Q: What does DFT (LDA) give for 3R-tungsten disulfide [R3m] (+3% biaxial strain in the (0001) plane)?
A: The volume is 17.8 Å³ per atom.
Measurements on unstrained WS2 (R3m) find a volume of 17.74 Å³/atom (diffraction).

Q: What does DFT (LDA) give for Ca2HgZnTe4 [R3m]?
A: The hole mass (harmonic mean over directions) is 0.174 m_e.

Task: estimate the r2SCAN+D3(BJ)-ATM result for LaPtZnAl2 [I4mm] (on the lattice of SrPtZnAl2).
Answer: calculated band gap 0.00 eV

Q: What does optB88-vdW give for Cd3TeS2 [C2]?
A: The calculated band gap is 0.43 eV.